Q: What does HSE06 give for the (100) face of In3ScZr2 (No. 65) (8.8 Å thick)?
A: The calculated band-gap energy is 0.00 eV.

Q: What does HSE12 give for a sheet of Cl2NbSe2 (No. 2) (N = 2 layers)?
A: The calculated band-gap energy is 2.39 eV.

Task: estimate the HSE06 result for the (110) face of CrO4Pd (No. 109) (8.9 Å thick) (remark: doubtful).
Answer: calculated band-gap energy 1.20 eV

Task: estimate the HSE06 result for Pd5Sc4Y (No. 123).
Answer: calculated band-gap energy 0.00 eV

Q: What does HSE06 give for NiAu2 (I4/mmm)?
A: The calculated band-gap energy is 0.00 eV.

Task: estimate the r2SCAN result for the (11-20) surface of In2Al3P4Sb (R3m) (4.1 Å film).
Answer: calculated band-gap energy 2.25 eV

Q: What does HSE06 give for the (001) face of GaIrSc (No. 62) (15.0 Å thick)?
A: The calculated band-gap energy is 0.00 eV.

Q: What does WC give for the (100) face of beta-NOTa (14.7 Å thick)?
A: The calculated band-gap energy is 1.63 eV.
In the lab, bulk NOTa (P21/c) shows a band gap of 2.5 eV (approximate value).

Q: What does PBEsol give for a (100) film of GeIrLaN (around 10 Å in thickness, indices relative to the ordered structure's axes, outermost Ir exchanged for Co)?
A: The calculated band-gap energy is 0.00 eV.

Task: estimate the HSE06@PBE result for the (001) face of tetragonal cesium perrhenate (No. 141) (7.3 Å thick).
Answer: calculated band-gap energy 6.00 eV

Task: estimate the r2SCAN+SOC result for the (11-20) face of La2Sc3 (No. 166) (6.8 Å thick).
Answer: calculated band-gap energy 0.00 eV

Q: What does HSE06 give for the (010) face of Cd3HgSeTe3 (No. 8) (6.8 Å thick)?
A: The calculated band-gap energy is 1.94 eV.

Q: What does HSE06 give for the (001) face of pyrite-type lithium superoxide (9.6 Å thick) (remark: doubtful: the cells may be in different spin or electronic states, so their differences needn't come from the stated change)?
A: The calculated band-gap energy is 1.78 eV.

Q: What does HISS give for the (0001) face of Mo2TaW2 (No. 166) (13.7 Å thick)?
A: The calculated band-gap energy is 0.00 eV.

Task: estimate the LDA result for the (100) surface of Pd4AuIn (C2/m) (8.4 Å film).
Answer: calculated band-gap energy 0.00 eV

Q: What does PBEsol give for C5HfNbTi3 (No. 107)?
A: The calculated band-gap energy is 0.00 eV.

Q: What does r2SCAN+SOC give for the (001) face of Ag2Ba2S2Se (No. 12) (5.9 Å thick)?
A: The calculated band-gap energy is 1.99 eV.

Task: estimate the PBEsol result for the (100) face of Pb4S5Sn (No. 87) (4.6 Å thick).
Answer: calculated band-gap energy 0.30 eV
When bulk Pb0.8Sn0.2S (alloy, Pnma) is measured, the band gap is 1.22 eV (295 K, diffuse reflectance).

Q: What does HSE06 give for the (110) face of NiPt4 (No. 87) (8.6 Å thick)?
A: The calculated band-gap energy is 0.00 eV.

Q: What does HSE06 give for RhSr2 (No. 225)?
A: The calculated band-gap energy is 0.00 eV.

Q: What does HSE12s give for the (110) face of Pd4Pt (No. 87) (4.3 Å thick)?
A: The calculated band-gap energy is 0.00 eV.

Task: estimate the HSE06 result for the (100) face of Mo5NbTa2 (No. 139) (9.0 Å thick).
Answer: calculated band-gap energy 0.00 eV

Task: estimate the DSH result for Gd2S3-type yttrium oxide.
Answer: calculated band-gap energy 5.43 eV
Measurements on Y2O3 (Ia-3) find a band gap of 5.5 eV.

Q: What does HSE06 give for SSbSc2 (No. 166)?
A: The calculated band-gap energy is 0.00 eV.

Task: estimate the SCAN result for B10N8AsP (C222).
Answer: calculated band-gap energy 0.43 eV

Task: estimate the HSE06 result for AlGa3S2Se4 (P1).
Answer: calculated band-gap energy 2.60 eV

Q: What does HISS give for the (010) face of Ba3Cu2Pd2 (No. 12) (4.4 Å thick)?
A: The calculated band-gap energy is 0.00 eV.

Q: What does HSE06+D3 give for a sheet of NaH2I (P21/m) (2 layers) (remark: doubtful: the cell may not be fully relaxed)?
A: The calculated band-gap energy is 5.47 eV.

Task: estimate the r2SCAN result for MgCd2Y3PtCu2 (Amm2).
Answer: calculated band-gap energy 0.00 eV

Q: What does r2SCAN give for Li3TaO4 (I-43m)?
A: The calculated band-gap energy is 5.03 eV.
Experimentally, Li3TaO4 (alloy, Fm-3m) has a band gap of 4.65 eV.

Q: What does r2SCAN give for Al5Rh6Ti (No. 65)?
A: The calculated band-gap energy is 0.00 eV.

Q: What does PBEsol+DMFT give for the (110) face of CoFe2Pd3 (No. 123) (3.7 Å thick)?
A: The calculated band-gap energy is 0.00 eV.